First-principles data

germanous oxide (Imm2), 2D sheet, 2 layers thick
functional: MVS
calculated VBM–CBM gap: 2.91 eV

CdHgSeTe (R3m), Te_{Hg}^0, 28-atom supercell, referenced to the pure elements
functional: WC
remark: doubtful: it includes the strain energy of another functional's geometry
E_f: 1.84 eV

TaTl3S4 (I-43m)
functional: B1WC
calculated widest gap in the density of states around EF: 3.332 eV
calculated gap between the highest occupied and lowest unoccupied levels: 3.332 eV
measured: band gap 2.7 eV (optical absorption edge)

Zn3AuSr (I4mm), (1 0 0) face, 8.5-Å-thick slab
functional: PET-OMat-S (machine-learned potential)
γ_surf: 0.67 J/m²

body-centered cubic vanadium metal, Mg_{V}, 1 of 32 replaced
functional: r2SCAN+SOC
ΔE_sub: 1.43 eV

PdMg2 (I4/mcm)
functional: MS-PBEl
remark: doubtful
average DOS within approximately ±0.2 eV of the Fermi level: 0.246 states/eV per atom

RhF3 (Fd-3m)
functional: DFT-LDA
calculated widest gap in the density of states around EF: 0.599 eV
calculated gap between the highest occupied and lowest unoccupied levels: 0.599 eV

ilmenite nickel titanium trioxide, N_{O}, 1 of 24 replaced
functional: HSE06 hybrid DFT
remark: not the ground state
calculated gap between the highest occupied and lowest unoccupied levels: 1.591 eV
net spin magnetization integrated over the cell: 15 Bohr magnetons
highest spin moment of any atom: 1.713 Bohr magnetons

RuO2 (Pa-3), C substituting for O, 1 in 16
functional: r2SCAN+rVV10
average DOS within approximately ±0.4 eV of the Fermi level: 0.521 states/eV per atom

Cu2VTa3 (Amm2)
functional: BEEF-vdW
V/N: 15.7 Å³ per atom

CuSrGe (I41md), (1 0 0) face, 8.6-Å-thick slab
functional: r2SCAN meta-GGA
γ_surf: 0.99 J/m²

CaCuIn (P31m)
functional: optB88-vdW
average DOS within approximately ±0.4 eV of the Fermi level: 0.576 states/eV per atom

Ga3Nb2Hf (P2/m)
functional: r2SCAN meta-GGA
unit-cell edge length a: 4.128 Å
cell parameter along the b axis: 4.097 Å
lattice parameter c: 6.336 Å
D_calc: 9.399 g/cm³
average nearest-neighbor distance: 2.828 Å
average nearest-neighbor distance around Hf (CN = 12): 2.898 Å

Al2Ag3La (P6/mmm), Au_{Ag}, 5.56% Au doping
functional: GGA-PBEsol
average DOS within approximately ±0.4 eV of the Fermi level: 0.572 states/eV per atom

AgPd2Sc2 (P4/mbm), (1 0 0) face, 7.3-Å-thick slab
functional: HISS
remark: doubtful: it includes the strain energy of another functional's geometry
γ_surf: 1.48 J/m²

TiHf3C2N2 (P4/mmm), V_{Ti}^0, 32-atom simulation cell
functional: GGA-PBEsol
average DOS within approximately ±0.4 eV of the Fermi level: 0.222 states/eV per atom

Mn4Co4Si3Ge (Pm)
functional: r2SCAN meta-GGA
enthalpy of formation: -0.43 eV atom⁻¹

CsCl-type PtSc, (1 1 0) face, 11.5-Å-thick slab
functional: GGA-PBEsol
γ_surf: 1.29 J/m²

caesium hexachloroniobate(V) (R-3m), Sn_{Nb}, 1 of 4 replaced
functional: r2SCAN meta-GGA
unit-cell edge length a: 6.924 Å
lattice parameter c: 18.89 Å
avg. dopant–NN distance (6 neighbors): 2.439 Å
relative change in volume per atom: 0.121 %

Nb2Ta3C2N3 (P3m1), Ru_{Ta} (site 1 of 3), 1 of 12 replaced
functional: GGA-PBEsol
ΔE_sub: 1.28 eV

SrScPt2Zn (I-4m2), (100) surface, 4.2 Å film
functional: HSE06 hybrid DFT
remark: doubtful: it includes the strain energy of another functional's geometry
γ_surf: 1.06 J/m²

Bi3Y4 (I-43d), Bi_{Y}^0, 28-atom cell, Y-rich growth conditions
functional: r2SCAN meta-GGA
E_f: 3.59 eV

Zr4RuPd (P4/mmm)
functional: MVS
average DOS within approximately ±0.4 eV of the Fermi level: 0.736 states/eV per atom

β-magnesium molybdate, Ag_{Mg} (site 1 of 2), 1 of 4 replaced
functional: r2SCAN meta-GGA
net spin magnetization integrated over the cell: 1 Bohr magnetons
highest spin moment of any atom: 0.492 Bohr magnetons

Ba2MgSn6 (P-3m1), (11-20) surface, 10.4 Å film
functional: vdW-DF
remark: doubtful: it includes the strain energy of another functional's geometry
γ_surf: 0.50 J/m²

Au2RhSc (I4/mmm), Hf_{Sc}, 1 of 9 replaced
functional: PBEsol+DMFT
highest long-lived on-site d-electron moment in the paramagnetic (PM) phase: 0.047 Bohr magnetons
largest equal-time local magnetic moment of any d shell: 1.138 Bohr magnetons

SnZrSe4 (P21/m)
functional: r2SCAN+rVV10
remark: doubtful: it includes the strain energy of another functional's geometry
enthalpy of formation: -0.99 eV atom⁻¹

Co7Pt (Fm-3m)
functional: MEAM (force field)
B0: 214 GPa

lithium niobite (LiNbO2), Na_{Nb}, 1 of 8 replaced
functional: HISS
net spin magnetization integrated over the cell: 2 Bohr magnetons
highest spin moment of any atom: 0.296 Bohr magnetons

NbV3O10 (Pm)
functional: HISS
B0: 85 GPa

NiIr2Ge4 (C2/m), (1 1 0) face, 10.1-Å-thick slab
functional: MACE-MPA-0 (machine-learned potential)
γ_surf: 1.19 J/m²

Al4PAs3 (R3m), V_{Al}^0 (site 1 of 4), 32-atom simulation cell
functional: rSCAN
remark: doubtful
calculated widest gap in the density of states around EF: 1.250 eV